DFT results

| Formula | Space group | Case | Theory | Remark | Result | lab value |
|---|---|---|---|---|---|---|
| Nb5CoRu5Pt | Imm2 | - | r²SCAN | doubtful: the cell and its end members may not have kept one structure | energy of mixing from Nb5Ru6Pt and Nb5Co6Pt in the Immm structure -5.171 meV/atom | - |
| LaSe$_2$ | C2/m, monoclinic | substitutional Sb impurity at the Se site (SbSe) (4-fold site), 1 of 20 replaced | HSE06 | - | calculated widest gap near the Fermi level 0.798 eV; calculated gap between filled and empty levels 0.000 eV | LaSe2 (P21/c): band gap = 1.06 eV (film, optical transmission) |